Computed values

At the r²SCAN level, ReIrB4 (space group No. 187) shows a theoretical bandgap of 0.00 eV.
According to PBEsol, B33 ZrNi (space group Cmcm) has a ρ_calc of 7.71 g/cm^3 and a N(E_F) of 0.64 per eV per atom.
According to r²SCAN, Rb2BiReO6 (space group No. 160) (remark: without LO-TO splitting) has an ω_max(Γ) of 896 cm⁻¹.
At the r²SCAN level, ThSbSe (space group P4/nmm) shows an electron-phonon resistivity at 300 K of 21.0 μΩ-cm.
At the a learned potential, Reuss's bound at 300 K, on a structure that the potential relaxed and DFT didn't level, TaNbP8 (space group No. 5) shows a MLIP-predicted bulk modulus (Reuss average) at room temperature of 130.1 GPa.
At the r²SCAN level, Zn6Ge3Se5S7 (space group No. 8) shows a mean atomic volume of 22.6 Å3/atom.
At the r²SCAN level, YbAl3 (space group Pm-3m) shows an electron-phonon resistivity at 300 K of 9.8 μΩ-cm.
According to r²SCAN, 2H-tantalum(IV) selenide (space group No. 194) has a ρ_calc of 8.01 g/cm^3 and a N(E_F) of 0.43 per eV per atom. Experimentally, TaSe2 (P63/mmc) has a density of 8.66 g/cm³ (2H).
At the HSE06 level, half-Heusler lithium zinc antimonide shows an ε_s of 17.9.
At the r2SCAN+rVV10 level, Zn2PoO3Br2 (space group Pccn) shows an ε_s of 11.9.
According to PBEsol, LiMgPS4 (space group No. 82) has a maximum thickness-shear mode (TSM) coupling k² of 6.7 %, a largest thin-film transverse piezoelectric coefficient e31,f of 0.40 C/m2 and a max. harvester FoM e31,f²/ε of 2.4 GPa.
At the HSE06 level, AgPb2SbTe4 (space group Cmmm) shows a theoretical bandgap of 0.00 eV.
According to HSE06, LiCuO (space group I4/mmm) has a mean atomic volume of 11.4 Å3/atom. Experiment gives it a volume of 11.50 Å³/atom (diffraction).
At the r²SCAN level, Li2IrN (space group No. 71) shows a magnetic moment of 0.00 μ_B/atom.
According to r²SCAN, LiMg2In2 (space group I4/mmm) has an energy width of the hyperbolic regime of 0.00 eV, a chroma C* of 3, a perceptual lightness L* of 92, a redness (a*) of 0.00, a color coordinate b* of -3 and a smallest principal plasma frequency ħω_p of 6.64 eV.
According to HSE06, Li5BiO5 (space group No. 12) has a theoretical E_g^dir of 3.56 eV.